First-principles data

* MnFeSi3 (P-4c2), double counting: fixed, bands: r2scan, kelvin: 600: r²SCAN+DMFT at 600 K with a fixed double counting resistivity's change with a tenth of the assumed scattering rate 19 %, paramagnet's power factor at 600 K by DMFT 4.2 μW/(cm K²), paramagnet's electronic thermal conductivity at 600 K by DMFT 3.4 W/(m K)
* delafossite CuFeO2 (R-3m): r²SCAN+U with the gap of HSE06, with independent particles film's extinction coefficient k at 365 nm 0.90, film's refractive index n at 365 nm 2.73
* RbAgCdTe2 (Pnma): HSE06+D3 theoretical band gap 1.30 eV
* Pb3SbTe2 (P-3m1), (01-11) surface: r²SCAN+rVV10 surface energy 0.37 J/m2
* CsRb4SnP3 (C2/m): r²SCAN+rVV10 density 3.82 g/cm³, energy above competing phases 39 meV/atom, cohesive energy 2.48 eV/atom
* PtTe5 (P21/m): r2SCAN density 6.92 g/cm³, energy above competing phases 90 meV/atom, cohesive energy 2.96 eV/atom, states at Fermi level 0.26 per eV per atom
* NiPtS2 (Pmna): r²SCANh net moment 0.00 μB/atom
* LaScPd2SnTe (P-4m2): PBEsol density 7.56 g/cm³, states at Fermi level 0.14 per eV per atom
* AgGaSi2As2P2 (C2), temperature: 300, carriers: holes, doping: 19: r2SCAN longitudinal modulus, as AMSET was given it 145 GPa
* Pb2FeMoO6 (C2/m): r²SCAN+U net moment 0.00 μB/atom
* BaZn2P2 (P-3m1): HSE06 theoretical band gap 1.27 eV
* iron sesquioxide (Fe2O3) (Imm2): r²SCAN+U shear modulus 22 GPa, Young's modulus 60 GPa; vs observed: Fe2O3 (R-3c): Young's modulus 228 GPa (298 K); Fe2O3 (trigonal, R-3c): shear modulus 93 GPa (293 K, polycrystal average from single-crystal data)
* CaPdO3 (Cmcm): r²SCAN+rVV10 energy of formation -1.75 eV/atom
* Ca4Pb3Ti3Ta5O24F3 (P1): HSE06 theoretical least direct gap 3.77 eV, theoretical band gap with spin-orbit coupling 3.46 eV
* AlSnF5 (P21): HSE06, on the structure from r²SCAN electronic permittivity in HSE06 2.51
* LiYMgWN4 (Pc): r2SCAN net moment 0.00 μB/atom